First-principles data

We ran PBE on monoclinic CsInTe2 [#15] and found that its calculated energy band gap is 1.7 eV. In the lab, CsInTe2 (I4/mcm) shows a band gap of 2.16 eV.
When monoclinic Ti4Co2AgIn4 [#10] is calculated with r2SCAN, the total magnetic moment per atom is 0.0 μ_B/atom.
When hexagonal manganese(II) oxide (MnO) [#194] is calculated with r2SCAN, the heat of formation is -1.9 eV/atom. In the lab, MnO (Fm-3m) shows a formation enthalpy of -385.2 kJ/mol (powder, tabulated thermochemical value).
We ran r2SCAN on orthorhombic MnIr2 [#62] and found that its total magnetic moment per atom is 0.0 μ_B/atom.
When tetragonal SrU2S4 [#122] is calculated with PBE, the heat of formation is -1.6 eV/atom.
We ran r2SCAN on Ca3GeN [Pm-3m] and found that its site magnetic moment (max.) is 0.30 μ_B, its magnetic polarization J is 0.06 T, its spin polarization ratio at the Fermi energy (absolute value) is 44 % and its E(lowest non-FM order) − E(FM) is 2 meV per magnetic atom.
When EuCoO2 [P4/mmm] is calculated with r2SCAN, the site magnetic moment (max.) is 6.45 μ_B, the magnetic polarization J is 1.15 T, the spin polarization ratio at the Fermi energy (absolute value) is 86 % and the E(lowest non-FM order) − E(FM) is -29 meV per magnetic atom.
We ran r2SCAN on orthorhombic ScVO(BO3) [#62] and found that its site magnetic moment (max.) is 2.09 μ_B, its magnetic polarization J is 0.00 T and its E(lowest non-FM order) − E(FM) is -83 meV per magnetic atom.
When hexagonal MnIr2B3 [#189] is calculated with r2SCAN, the incompressibility is 296 GPa.
When Na2PaF7 [C2/c] is calculated with r2SCAN+rVV10, the heat of formation is -3.7 eV/atom.
We ran r2SCAN+rVV10 on rhombohedral KAgBi2Te4 [#166] and found that its density ρ is 6.84 g cm⁻³, its decomposition energy (negative if stable) is 16 meV/atom and its cohesive energy per atom is 2.85 eV/atom.
We ran r2SCAN+rVV10 on NaGd3As2S2 [R-3m] (remark: the magnetic order is undecided) and found that its site magnetic moment (max.) is 7.03 μ_B, its magnetic polarization J is 0.42 T and its E(lowest non-FM order) − E(FM) is 0.0 meV per magnetic atom.
We ran r2SCAN on cubic SrLaCuTiO6 [#216] and found that its heat of formation is -2.8 eV/atom.
When rhombohedral LiAs4O6Cl [#166] is calculated with r2SCAN+rVV10, the calculated Eg^dir is 2.85 eV.
We ran r2SCAN+U on cubic Sr2MnPoO6 [#225] and found that its total magnetic moment per atom is 0.0 μ_B/atom.
When monoclinic Zr2TiI6 [#11] is calculated with r2SCAN+rVV10, the heat of formation is -1.0 eV/atom.
When tetragonal Ba2CrWO6 [#139] is calculated with r2SCAN, the total magnetic moment per atom is 0.0 μ_B/atom.
When MgFeO3 [R3] is calculated with r2SCAN, the total magnetic moment per atom is 0.0 μ_B/atom.
We ran r2SCAN+rVV10 on InAlF4 [P4/mbm] and found that its heat of formation is -3.2 eV/atom.
When calcite-type chromium borate is calculated with a test of r2SCAN+U's magnetic order (no splitting calculated), the average altermagnetic spin splitting (HSE06) is 0.000 eV.
When tetragonal Ruddlesden-Popper Sr3Hf2O7 is calculated with r2SCAN0, the calculated energy band gap is 6.5 eV.
When LiBaSb [P-6m2] is calculated with HSEsol, the heat of formation is -1.1 eV/atom.
We ran r2SCAN+rVV10 on trigonal NdAlTeO6 [#149] and found that its heat of formation is -2.6 eV/atom.
When monoclinic Li2MgSiSe4 [#14] is calculated with r2SCAN+rVV10, the calculated Eg^dir is 2.86 eV.